Computed values

Task: estimate the PBEsol result for a sheet of MnBr2 (on the lattice of FeBr2).
Answer: magnetic moment per atom 1.67 μB per atom

Task: estimate the r2SCAN result for Cu2NiIn (F-43m).
Answer: volume per atom 13.4 Å³ per atom

Q: What does PBE give for potassium metal (Im-3m, No. 229)?
A: The stiffness matrix element C44 is 2.74 GPa and the Poisson's ratio νH in the Hill approximation is 0.346.
Experiment gives it a C44 of 1.88 GPa (cubic, single crystal, 295 K) and a Poisson's ratio of 0.35 (bcc).

Q: What does vdW-DF-cx give for Sn2LaKO6 (P4/mmm, No. 123) (remark: doubtful)?
A: The hole effective mass (harmonic mean over directions) is 1.886 mₑ.

Q: What does PBE give for ordered Ga0.5Sc0.5N (Cm, No. 8)?
A: The volume per atom is 13.2 Å³ per atom.

Task: estimate the LDA result for γ′-Fe4C (ferromagnetic order).
Answer: density of electronic states g(E) within roughly 0.4 eV on either side of the Fermi level 1.091 states/eV per atom, spin polarisation in the vicinity of the Fermi level -37.14 % and largest on-site spin moment 2.980 μ_B

Task: estimate the LDA result for WVSi2 (Pmmm, No. 47).
Answer: E_form -0.14 eV atom⁻¹

Task: estimate the r2SCAN result for ordered In0.875Al0.125Sb0.875As0.125 (Pm, No. 6).
Answer: E_form -0.25 eV atom⁻¹

Q: What does PBE+D3 give for Sn4In2CuAu (P-3m1, No. 164) (-2.4% (10-10) biaxial strain, out-of-plane dimension fixed)?
A: The density of electronic states g(E) within roughly 0.2 eV on either side of the Fermi level is 0.354 states/eV per atom.

Task: estimate the HSE06@PBE result for AlGaZnSe4 (I-4, No. 82) (under 2 GPa).
Answer: computed energy gap 3.02 eV

Q: What does PBEsol give for YKS2 (R-3m, No. 166)?
A: The computed energy gap is 2.25 eV.
In experiments on YKS2 (R-3m), the band gap is 4.01 eV (doped, band edge in photoluminescence excitation).

Q: What does PBEsol give for ordered CdSe0.5Te0.5 (R3m, No. 160)?
A: The Hill-averaged shear modulus GH is 13.11 GPa, the Young's modulus E in the Hill approximation is 35.87 GPa, the stiffness matrix element C11 is 68.17 GPa, the stiffness matrix element C12 is 36.63 GPa and the stiffness matrix element C13 is 32.39 GPa.

Q: What does PBE give for NbVO4 (Cmmm, No. 65) (+1% isotropic strain within the (010) plane)?
A: The density of electronic states g(E) within roughly 0.2 eV on either side of the Fermi level is 0.577 states/eV per atom, the spin polarisation in the vicinity of the Fermi level is 84.23 % and the largest on-site spin moment is 1.537 μ_B.

Q: What does LAK give for Ag2Ba2CS (P-6m2, No. 187) (remark: doubtful)?
A: The density of electronic states g(E) within roughly 0.2 eV on either side of the Fermi level is 0.072 states/eV per atom.

Task: estimate the LDA result for ordered Cd0.5Zn0.5S (P3m1, No. 156) (at the lattice parameters of CdZnSe2).
Answer: lowest ω_opt(Γ) (< 0 if imaginary) 61.28 cm^-1

Q: What does PBEsol give for a sheet of PbSe (+1% uniaxial strain in its plane, at right angles to a shortest lattice vector, other dimensions held)?
A: The hole effective mass (harmonic mean over directions) is 0.120 mₑ, the energy difference ΔE with respect to the unstrained lattice is 0.720 meV atom⁻¹ and the in-plane uniaxial stress (+ tensile, − compressive) is 0.516 N/m.